{"formula": "GdKS2", "sg": "#166", "case": "V_Gd (q = 0) defect, 28-atom host supercell", "xc": "DD-r²SCANH", "remark": "doubtful: the k-mesh, or the interpolation on it, may be too coarse", "theoretical largest eigenvalue gap in the neighborhood of the Fermi level [eV]": 2.792, "theoretical energy separation between the highest filled and lowest empty states [eV]": 0.540, "measured": "GdKS2 (R-3m): band gap 3.76 eV (doped, band edge in photoluminescence excitation)"}
{"formula": "Ru2BaGe2", "sg": "#70", "case": "(010) surface, slab thickness = 13.1 Å", "xc": "DFT-HSE06", "density of states within about 0.2 eV of the Fermi energy [states/eV per atom]": 0.401}
{"formula": "GaNiRhMn", "sg": "#216", "case": "(110) surface, slab thickness = 4.2 Å", "xc": "DFT-r2SCAN", "net magnetic moment μ [μB per atom]": 1.18}
{"formula": "PdF4 (palladium tetrafluoride)", "sg": "#64", "xc": "rev-vdW-DF2", "theoretical bandgap [eV]": 0.00}
{"formula": "RuMoV2", "sg": "#123", "case": "v_V (q = 0) defect, 32-atom supercell, referenced to the pure elements", "xc": "WC", "remark": "doubtful: it includes the strain energy of another functional's geometry", "formation energy [eV]": 3.42}
{"formula": "Y3CaSi8", "sg": "#115", "case": "V_Si (q = 0) defect (site 2 of 4), 48-atom supercell, referenced to the pure elements", "xc": "r²SCAN+SOC", "remark": "doubtful: it includes the strain energy of another functional's geometry", "formation energy [eV]": -0.10}
{"formula": "TcRb3O4", "sg": "#121", "xc": "DFT-PBEsol", "volume [Å³/atom]": 20.7}
{"formula": "RhNb", "sg": "#51", "case": "(100) surface, slab thickness = 20.4 Å", "xc": "DFT-PBEsol", "E_surf [J/m2]": 2.45}
{"formula": "BaSrTiRuO6", "sg": "F-43m", "xc": "DFT-PBEsol", "remark": "doubtful: two programs disagree under PBEsol", "net magnetic moment μ [μB per atom]": 0.20}
{"formula": "Au2Nb", "sg": "#191", "case": "Zr_Au defect, Zr doping level: 8.33%", "xc": "DFT-HSE06", "density of states within about 0.4 eV of the Fermi energy [states/eV per atom]": 0.464}
{"formula": "IrPd3Ge2Si2", "sg": "Pm", "case": "Bi substituting for Ge (site 1 of 2), 1 in 8", "xc": "r²SCAN+SOC", "density of states within about 0.4 eV of the Fermi energy [states/eV per atom]": 0.265}
{"formula": "BiCo3La3", "sg": "#176", "case": "(0001) surface, slab thickness = 10.6 Å", "xc": "DFT-r2SCAN", "net magnetic moment μ [μB per atom]": 0.41}
{"formula": "Sc5S2", "sg": "#15", "case": "(001) surface, slab thickness = 12.4 Å", "xc": "DFT-PBEsol", "electron work function [eV]": 3.36}
{"formula": "H2InPO5", "sg": "#2", "xc": "DFT-r2SCAN", "volume [Å³/atom]": 10.3, "measured": "volume 10.28 Å³/atom (diffraction)"}
{"formula": "RhFe4Nb", "sg": "#216", "xc": "DFT-HSE06", "density of states within about 0.4 eV of the Fermi energy [states/eV per atom]": 0.556, "spin polarization near the Fermi level [%]": -48.27, "maximum local spin moment [Bohr magnetons]": 3.171}
{"formula": "Ga2NbTa2", "sg": "#127", "case": "(100) surface, slab thickness = 13.7 Å", "xc": "DFT-HSE06", "electron work function [eV]": 4.33}
{"formula": "Al3CoRu2", "sg": "#129", "case": "(100) surface, slab thickness = 6.2 Å", "xc": "DFT-HSE06", "net magnetic moment μ [μB per atom]": 0.21}
{"formula": "O3-sodium cobalt oxide", "case": "(11-20) surface, slab thickness = 5.8 Å", "xc": "LDA+U", "remark": "doubtful: it includes the strain energy of another functional's geometry", "E_surf [J/m2]": 2.51}
{"formula": "Zn4SSe2Te", "sg": "#160", "xc": "DFT-HSE06", "theoretical E_g (direct) [eV]": 1.325, "hole effective mass (harmonic mean over directions) [m0]": 0.312}
{"formula": "PdSr2Ba3", "sg": "#71", "xc": "SevenNet-l3i5 (machine-learned potential)", "E_form [eV/atom]": -0.22}
{"formula": "Zr2MgN3", "sg": "#62", "case": "(001) surface, slab thickness = 9.5 Å", "xc": "DFT-PBEsol", "density of states within about 0.2 eV of the Fermi energy [states/eV per atom]": 0.263}
{"formula": "TaZrHf2S8", "sg": "#10", "case": "V_S (q = 0) defect (site 3 of 4), 24-atom host supercell", "xc": "HSE06+D3(BJ)", "density of states within about 0.4 eV of the Fermi energy [states/eV per atom]": 0.300}
{"formula": "GaAg2SrGe", "sg": "#107", "xc": "DFT-HSE06", "theoretical bandgap [eV]": 0.00}
{"formula": "AuAg3Pd4Pt", "sg": "#44", "xc": "EAM (force field)", "volume [Å³/atom]": 15.6}
{"formula": "Ni3Al (trinickel aluminide)", "sg": "#59", "case": "(001) surface, slab thickness = 8.6 Å", "xc": "DFT (LDA)", "electron work function [eV]": 4.94}
{"formula": "PtFeHf2Sb2", "sg": "#122", "case": "(110) surface, slab thickness = 6.6 Å", "xc": "DFT-r2SCAN", "remark": "doubtful", "E_surf [J/m2]": 1.60}
{"formula": "B1 lead(II) sulfide", "case": "Sb_S defect, Sb doping level: 25%", "xc": "TPSS", "theoretical energy separation between the highest filled and lowest empty states [eV]": 0.000}
{"formula": "W3TaS7Se", "sg": "#6", "case": "Cu_i (q = 0) defect, 24-atom host supercell", "xc": "HSE06+D3(BJ)", "density of states within about 0.4 eV of the Fermi energy [states/eV per atom]": 0.101}
{"formula": "Sn5Nb", "sg": "#51", "case": "Nb_Sn (q = 0) defect (10-fold site), 24-site supercell, μ_Sn at the Sn-rich limit", "xc": "DFT-HSE06", "remark": "doubtful: it includes the strain energy of another functional's geometry", "formation energy [eV]": -0.11}
{"formula": "RhIrLaSb2", "sg": "#129", "case": "Sb_Rh (q = 0) defect, 30-atom host supercell", "xc": "HISS", "density of states within about 0.4 eV of the Fermi energy [states/eV per atom]": 0.348}
{"formula": "Mg2YAg", "case": "(110) film, about 7 Å thick", "xc": "DFT-PBEsol", "density of states within about 0.2 eV of the Fermi energy [states/eV per atom]": 0.885}
{"formula": "FeCs3Br5", "sg": "#140", "xc": "B3LYP", "theoretical largest eigenvalue gap in the neighborhood of the Fermi level [eV]": 3.377, "theoretical energy separation between the highest filled and lowest empty states [eV]": 3.377, "maximum local spin moment [Bohr magnetons]": 3.542}